Simulation summary

Compound	Space group	System	Functional	Remark	Result	experimental value
RuNi	R$\bar{3}$m	-	revTPSS	-	density of states within about 0.2 eV of the Fermi level 1.205 states/eV per atom; mean Fermi velocity 3.968 10⁵ m/s	-
AuIn	P$\bar{3}$m1	-	r2SCAN	-	volume 23.6 Å³ per atom	-
GeBi2S2Te2	I-4m2	at 2 GPa	PBE	-	volume 27.5 Å³ per atom	-
fcc iridium	-	-	PBE	-	bulk modulus 351 GPa	bulk modulus 341 GPa (fcc, 300 K, neon pressure medium, to 70 GPa, XRD compression)
Ir4GeSi	P-6m2	at 6 GPa	PBEsol	-	lattice constant a 4.173 Å; lattice constant c 5.425 Å; density 17.65 g/cm³; mean distance to the nearest neighbour 2.496 Å; mean distance from the Ir site to its first shell of neighbours 2.696 Å	-
Li$_4$Cr$_3$NiO$_8$	R$\bar{3}$m	-	PBEsol	not the ground state	formation energy -1.94 eV per atom	-
disilicon dinitride oxide	Cmc2$_1$	+1% uniaxial strain along [100]	PET-MAD-S 1.6+D3(BJ) (machine-learned potential)	-	lowest optical phonon at the zone centre (negative if imaginary) 183.0 cm⁻¹	-
ScAlO3	R3c	-	PBE	doubtful	mean electron effective mass 2.87 electron masses	-
defect chalcopyrite cadmium gallium telluride	-	-	HSE06@PBE	-	calculated smallest direct gap 1.664 eV	-
rutile ruthenium dioxide	-	-	LAK	doubtful: it includes the strain energy of another functional's geometry	formation energy -1.33 eV per atom	formation enthalpy -305 kJ/mol (tetragonal, 298 K)
Cs$_2$MnS$_2$	Ibam	-	r2SCAN	not the ground state	largest spin moment on one atom 4.226 μB	-
alumina	R$\bar{3}$	-	SevenNet-0 (machine-learned potential)	-	shear modulus (Hill average) 119.0 GPa; Young's modulus (Hill average) 294.4 GPa; elastic constant C11 424.7 GPa; elastic constant C12 133.6 GPa; elastic constant C13 69.80 GPa; elastic constant C33 318.5 GPa	Al2O3 (corundum, R-3c): Young's modulus 400 GPa; Al2O3 (phase not stated): shear modulus 150 GPa (298 K)
ordered BaHf$_{0.5}$Zr$_{0.5}$O$_3$	P4/mmm	-2.4% biaxial strain in the (110) plane	PBE	-	mean electron effective mass 0.49 electron masses	-
In4GaAlAs6	Cm	-	r2SCAN	-	mean electron effective mass 0.03 electron masses	-
RuCu$_2$	Fm$\bar{3}$m	-	PBE	-	elastic constant C11 125.6 GPa; elastic constant C12 121.3 GPa; elastic constant C44 -5.12 GPa; largest spin moment on one atom 1.436 μB	-
LiCu$_3$In$_2$	P$\bar{3}$m1	-	PBE	-	volume 18.8 Å³ per atom	-
RuTiCN	P63mc	-	PBEsol	-	density of states within about 0.2 eV of the Fermi level 0.458 states/eV per atom	-
Ge$_7$C	P$\bar{4}$3m	+3% biaxial strain in the (001) plane	PBEsol	-	density 5.275 g/cm³; mean distance to the nearest neighbour 2.253 Å; shortest distance from C to its first shell of neighbours 2.127 Å; longest distance from C to its first shell of neighbours 2.127 Å; strain normal to the (001) plane -2.653 %	-
ordered Ge$_{0.1}$Si$_{0.9}$	I$\bar{4}$m2	-0.8% uniaxial strain along [100]	SevenNet-l3i5 (machine-learned potential)	-	energy relative to the unstrained cell 0.518 meV/atom; uniaxial stress, positive in tension -0.998 GPa	-
wurtzite aluminum antimonide	-	-	PET-OMat-S (machine-learned potential)	-	volume 30.2 Å³ per atom	AlSb (F-43m): volume 28.86 Å³/atom (diffraction)
SrFe$_2$ZrO$_6$	Imm2	-0.5% biaxial strain in the (001) plane	PBEsol	-	density of states within about 0.2 eV of the Fermi level 0.528 states/eV per atom; spin polarisation near the Fermi level -76.42 %; largest spin moment on one atom 2.595 μB; energy relative to the unstrained cell 0.515 meV/atom; mean in-plane stress, positive in tension -1.254 GPa	-
ReSTe	P$\bar{6}$m2	-	LDA	-	net magnetic moment 0.00 μB per atom	-
ordered SrZr$_{0.5}$Hf$_{0.5}$O$_3$	C2/m	-	PBE	-	density 6.378 g/cm³; mean distance to the nearest neighbour 2.185 Å; lattice constant a 10.09 Å; lattice constant b 5.852 Å; lattice constant c 5.859 Å; β of the conventional cell 125.5 °	-
Hf3TiN4	Cmmm	-	PBEsol	-	density of states within about 0.2 eV of the Fermi level 0.373 states/eV per atom; shear modulus (Hill average) 172.0 GPa; Young's modulus (Hill average) 428.2 GPa; Poisson's ratio (Hill average) 0.245; longitudinal speed of sound in a polycrystal 6.480 km/s; transverse speed of sound in a polycrystal 3.766 km/s	-